When Al<sub>2</sub>GaN<sub>3</sub> in Cm, no. 8 (+3% strain along [100], no Poisson relaxation) is calculated with PBE, the strain energy E<sub>s</sub> is 9.955 meV/atom and the uniaxial stress (tension positive) is 9.656 GPa.
When ordered CdSe<sub>0.5</sub>Te<sub>0.5</sub> in Pmn2<sub>1</sub>, no. 31 is calculated with PET-OMat-S (machine-learned potential), the average volume per atom is 33 Å³ per atom.
When Si3C5 in P-43m is calculated with GW (G0W0 from PBEsol), the calculated bandgap is 2.2 eV.
We ran r2SCAN on TiZrBa<sub>2</sub>O<sub>6</sub> in Pmm2, no. 25 and found that its calculated bandgap is 2.8 eV. In the lab, TiZrBa2O6 (alloy, Pm-3m) shows a band gap of 3.3 eV (diffuse reflectance).
We ran LDA on GeSiC2 in P3m1 (+2% biaxial strain in the (0001) plane, other dimensions held) and found that its strain energy E<sub>s</sub> is 14.82 meV/atom and its average in-plane stress (σ<sub>xx</sub> + σ<sub>yy</sub>)/2 (tensile > 0) is 10.30 GPa.
When Ba2SrSn3O9 in P-3m1 (on the lattice of Ba2SrTi3O9) is calculated with WC, the hole effective mass (harmonic mean over directions) is 0.945 m0.
We ran r2SCAN on Hf<sub>5</sub>Si<sub>4</sub>N in R-3m, no. 166 and found that its density of states within about 0.2 eV of the Fermi energy is 0.405 states/eV per atom.
When MnNb<sub>4</sub>C<sub>2</sub>S<sub>4</sub> in P2/m, no. 10 (uniaxial [100] strain of +3%) is calculated with PBEsol, the density of states within about 0.4 eV of the Fermi energy is 0.454 states/eV per atom, the DOS spin polarization near E<sub>F</sub> is -14.09 %, the maximum site-projected spin moment is 1.688 μ_B, the strain energy E<sub>s</sub> is 8.895 meV/atom and the uniaxial stress (tension positive) is 6.997 GPa.